First-principles data

According to GGA-PBEsol, ordered Ga₀.₂Al₀.₈N (space group R3m) has a unit-cell parameter a of 3.113 Å and a c-axis lattice parameter of 38.12 Å.
At the GGA-PBEsol level, Hf1 N1 Ti1 (space group Cmmm) shows a unit-cell parameter a of 6.957 Å, a cell length b of 7.470 Å and a c-axis lattice parameter of 3.120 Å.
According to GGA-PBEsol, Ge1 Ni1 Pd1 Si1 (space group Pmn2₁) has a unit-cell parameter a of 3.414 Å, a cell length b of 5.486 Å and a c-axis lattice parameter of 5.934 Å.
At the GGA-PBEsol level, rock-salt SnSe (space group Fm-3m) shows a unit-cell parameter a of 5.945 Å, a theoretical density of 6.248 g/cm3, an average nearest-neighbour interatomic distance of 2.973 Å and a minimum distance between any two atoms of 2.973 Å. In experiments on SnSe (Fm-3m), a = 6.023 Å (NaCl type). In experiments on SnSe (orthorhombic distorted rock salt, Pnma), the density is 6.18 g/cm³ (300 K).
At the PBE+D3(BJ) level, Mo1 S4 Sn1 (space group Cm) shows a unit-cell parameter a of 11.42 Å, a cell length b of 3.353 Å, a c-axis lattice parameter of 6.231 Å, a theoretical density of 4.855 g/cm3, an average nearest-neighbour interatomic distance of 2.440 Å and a lattice parameter β (conventional cell) of 100.5 °.
At the GGA-PBE level, N5 Ti2 V2 Zr1 (space group Immm) shows a unit-cell parameter a of 3.031 Å, a cell length b of 4.305 Å, a c-axis lattice parameter of 15.05 Å, a theoretical density of 6.068 g/cm3, an average nearest-neighbour interatomic distance of 2.094 Å and a mean V–neighbor distance (6 nearest neighbors) of 2.106 Å.
At the GGA-PBEsol level, substitutional niobium on the tungsten site in Ir1 O4 W1 (space group P-42₁m) (dopant: Nb, 25%) shows a unit-cell parameter a of 4.631 Å, a c-axis lattice parameter of 6.220 Å, an average distance from the impurity site to the 6 nearest atoms of 2.004 Å and a relative change in mean atomic volume of 0.661 %.
At the GGA-PBEsol level, ZnSiO3 (space group Cm) shows a unit-cell parameter a of 11.96 Å, a cell length b of 2.805 Å, a c-axis lattice parameter of 6.197 Å, a theoretical density of 4.731 g/cm3, an average nearest-neighbour interatomic distance of 1.739 Å and a lattice parameter β (conventional cell) of 107.3 °. In experiments on ZnSiO3 (amorphous), the density is 3.86 g/cm³ (glass).
According to GGA-PBEsol, substitutional sulfur on the nitrogen site (next to 1 Ga and 3 In) in Ga1 In2 N3 (space group P6₃mc) (1 out of 18) has a unit-cell parameter a of 3.446 Å, a c-axis lattice parameter of 17.00 Å, an average distance from the impurity site to the 4 nearest atoms of 2.422 Å and a relative change in mean atomic volume of 3.263 %.
According to PBE+D3(BJ), substitutional bismuth on the tin site (next to 3 S and 3 Se) in S1 Se1 Sn1 (space group Cm) (dopant: Bi, 8.33%) has a unit-cell parameter a of 13.06 Å, a cell length b of 7.538 Å, a c-axis lattice parameter of 5.879 Å, an average distance from the impurity site to the 6 nearest atoms of 2.800 Å and a relative change in mean atomic volume of 0.146 %.
At the LDA level, rock-salt PbSe (space group Fm-3m) shows a unit-cell parameter a of 6.049 Å, a theoretical density of 8.586 g/cm3, an average nearest-neighbour interatomic distance of 3.025 Å and a minimum distance between any two atoms of 3.025 Å. In the lab, it shows a = 6.097 Å (rock salt, 1.2 K, neutron powder diffraction) and a density of 8.3 g/cm³.
According to GGA-PBE, a 2D form of Bi1 I6 La1 has a unit-cell parameter a of 7.993 Å and a thickness excluding van der Waals radii of 3.631 Å.
At the GGA-PBEsol level, Pt substituting for Ni in MoNiP (space group P-62m) (1 in 9) shows a unit-cell parameter a of 5.826 Å, a c-axis lattice parameter of 3.753 Å, an average distance from the impurity site to the 12 nearest atoms of 2.631 Å and a relative change in mean atomic volume of 2.054 %.
At the LDA level, Cd1 Se6 Zn5 (space group P3m1) shows a unit-cell parameter a of 3.971 Å, a c-axis lattice parameter of 19.72 Å, a theoretical density of 5.631 g/cm3, an average nearest-neighbour interatomic distance of 2.426 Å and a mean Zn–neighbor distance (4 nearest neighbors) of 2.423 Å.
At the GGA-PBEsol level, fluorite-type CoSi₂ shows a unit-cell parameter a of 5.311 Å, a theoretical density of 5.103 g/cm3, an average nearest-neighbour interatomic distance of 2.300 Å and a mean Co–neighbor distance (8 nearest neighbors) of 2.300 Å. Experiment gives CoSi2 (Fm-3m) a = 5.364 Å (cubic) and a density of 4.9 g/cm³ (cubic, 298 K).
According to GGA-PBEsol, substitutional antimony on the silicon site in Ni3 Si1 (space group P4/mmm) (25% Sb doping, +2% biaxial strain in the (001) plane) has a unit-cell parameter a of 3.530 Å, a c-axis lattice parameter of 3.507 Å, an average distance from the impurity site to the 12 nearest atoms of 2.549 Å and a relative change in mean atomic volume of 3.505 %.
At the r²SCAN level, In1 Sb1 shows a unit-cell parameter a of 6.558 Å, a theoretical density of 5.571 g/cm3, an average nearest-neighbour interatomic distance of 2.840 Å and a minimum distance between any two atoms of 2.840 Å. In the lab, it shows a = 6.487 Å (diffraction) and a density of 5.78 g/cm³ (300 K).
At the GGA-PBEsol level, substitutional vanadium on the titanium site in rutile TiO₂ (space group P4₂/mnm) (1 out of 8) shows a unit-cell parameter a of 4.588 Å, a c-axis lattice parameter of 2.928 Å, an average distance from the impurity site to the 6 nearest atoms of 1.918 Å and a relative change in mean atomic volume of -0.761 %.
At the LDA level, Al6 Nb1 Ti1 (space group C2/m) shows a unit-cell parameter a of 9.332 Å, a cell length b of 3.787 Å and a c-axis lattice parameter of 7.579 Å.
According to GGA-PBE, Ta (space group Im-3m) has a unit-cell parameter a of 3.320 Å, a theoretical density of 16.42 g/cm3, an average nearest-neighbour interatomic distance of 2.875 Å and a mean Ta–neighbor distance (8 nearest neighbors) of 2.875 Å. As measured, Ta (Im-3m) has a = 3.3 Å (cubic) and a density of 16.6 g/cm³ (bulk).
At the GGA-PBE level, As3 B1 In2 (space group P3m1) (+3% biaxial strain in the (0001) plane, indexed on the ordered cell) shows a unit-cell parameter a of 4.190 Å and a c-axis lattice parameter of 10.02 Å.
According to GGA-PBEsol, InCu3O2 (space group R-3m) has a unit-cell parameter a of 5.746 Å and a c-axis lattice parameter of 9.724 Å.
At the GGA-PBE level, substitutional boron on the silicon site (site 3 of 6) in ordered Si₀.₅Ge₀.₅ (space group P1) (1 out of 12) shows a unit-cell parameter a of 3.908 Å, a cell length b of 6.782 Å, a c-axis lattice parameter of 10.40 Å, an average distance from the impurity site to the 4 nearest atoms of 2.137 Å and a relative change in mean atomic volume of -3.696 %.
According to GGA-PBEsol, Al1 Co1 Pt1 Ti1 (space group Pmmm) has a unit-cell parameter a of 3.494 Å, a cell length b of 3.848 Å and a c-axis lattice parameter of 4.015 Å.
At the r²SCAN level, AuCu3-type YSn3 (space group Pm-3m) shows a unit-cell parameter a of 4.696 Å. Measurements on YSn3 (Pm-3m) find a = 4.667 Å (experimental value quoted from Kawashima et al.).
At the GGA-PBEsol level, substitutional tin on the gallium site (site 1 of 2) in Al1 As4 Ga2 In1 (space group P3m1) (dopant: Sn, 25%) shows a unit-cell parameter a of 4.110 Å, a c-axis lattice parameter of 13.76 Å, an average distance from the impurity site to the 4 nearest atoms of 2.687 Å and a relative change in mean atomic volume of 3.878 %.
According to r²SCAN, Fe1 O4 Sb1 (space group Cmmm) has a unit-cell parameter a of 6.453 Å, a cell length b of 6.695 Å and a c-axis lattice parameter of 3.083 Å.
According to GGA-PBEsol, a 2D form of Br1 Cl1 P2 Zr2 (-2% in-plane biaxial strain) has a unit-cell parameter a of 3.722 Å and a thickness excluding van der Waals radii of 7.503 Å.
According to GGA-PBEsol, Co7 Si6 Zr4 (space group Im-3m) has a unit-cell parameter a of 7.657 Å.
At the GGA-PBEsol level, substitutional tantalum on the vanadium site in rutile VO₂ (+1.6% biaxial strain in the (001) plane, 1/8 doping) shows a unit-cell parameter a of 4.612 Å, a c-axis lattice parameter of 2.839 Å, an average distance from the impurity site to the 6 nearest atoms of 1.984 Å and a relative change in mean atomic volume of 2.275 %.
At the GGA-PBE level, Ga substituting for Al (4-fold site) in θ-Al2O3 (space group C2/m) (1 in 16) shows a unit-cell parameter a of 11.96 Å, a cell length b of 2.947 Å, a c-axis lattice parameter of 5.682 Å, an average distance from the impurity site to the 4 nearest atoms of 1.854 Å and a relative change in mean atomic volume of 0.652 %.
According to GGA-PBEsol, substitutional gallium on the silicon site in ordered Si₀.₅Sn₀.₅ (space group R-3m) (1 out of 14) has a unit-cell parameter a of 4.234 Å, a c-axis lattice parameter of 20.84 Å, an average distance from the impurity site to the 4 nearest atoms of 2.551 Å and a relative change in mean atomic volume of 0.393 %.